Relaxed structures from a DFT study of 3C-SiC (F-43m) with Tl on 3.12% of the Si sites (1.5×10²¹ cm⁻³); periodic array of neutral dopants, at the undoped r2SCAN lattice

They can include metastable forms, forms that only their symmetry keeps from distorting, and reference structures, such as a clean host or a free molecule. Many lattices were held, and may come from another functional.

A doped cell (32 C, 31 Si and 1 Tl atoms, net moment 0.9 μB), relaxed in r2SCAN on the undoped crystal's lattice:
64
Lattice="8.7134 0 0 0 8.7134 0 0 0 8.7134" pbc="T T T"
Si 2.207 2.211 0.008
Si 6.502 6.505 0.007
C 5.444 1.091 1.088
C 3.288 3.292 1.093
C 7.622 3.269 1.088
C 1.088 5.447 1.087
C 5.421 5.425 1.093
C 3.265 7.625 1.087
C 1.247 1.251 1.247
C 7.461 7.466 1.247
Si 2.207 0.011 2.207
Si 0.007 2.211 2.208
Si 4.357 2.183 2.18
Si 2.179 4.361 2.18
Si 6.53 4.355 2.18
Si 4.352 6.533 2.18
Si 8.702 6.505 2.207
Si 6.502 8.705 2.207
C 3.288 1.096 3.288
C 7.622 1.091 3.266
C 1.093 3.291 3.288
C 5.443 3.27 3.266
C 3.266 5.446 3.266
C 7.616 5.425 3.288
C 1.087 7.625 3.266
C 5.421 7.62 3.288
Si 4.354 0.001 4.355
Si 8.711 0.001 4.355
Si 2.179 2.183 4.358
Si 6.53 2.183 4.352
Si 4.355 4.358 4.355
Si 8.712 4.358 4.355
Si 2.18 6.533 4.352
Si 6.53 6.533 4.358
C 1.088 1.091 5.444
C 5.421 1.096 5.421
C 3.267 3.27 5.443
C 7.616 3.291 5.421
C 1.093 5.424 5.421
C 5.443 5.446 5.443
C 3.288 7.62 5.421
C 7.622 7.625 5.444
Si 6.502 0.009 6.502
Si 4.352 2.182 6.53
Si 8.703 2.211 6.502
Si 2.179 4.355 6.53
Si 6.53 4.361 6.53
Si 0.008 6.505 6.502
Si 4.357 6.533 6.53
Si 2.207 8.705 6.502
C 7.462 1.251 7.462
C 1.246 7.466 7.462
C 3.265 1.091 7.622
C 1.087 3.269 7.622
C 5.421 3.291 7.617
C 3.288 5.424 7.616
C 7.622 5.447 7.622
C 5.444 7.625 7.622
Tl -0.001 0.001 8.712
Si 4.354 0.001 8.711
Si 6.502 2.211 8.703
Si 4.354 4.358 8.711
Si 8.711 4.358 8.711
Si 2.207 6.505 8.702
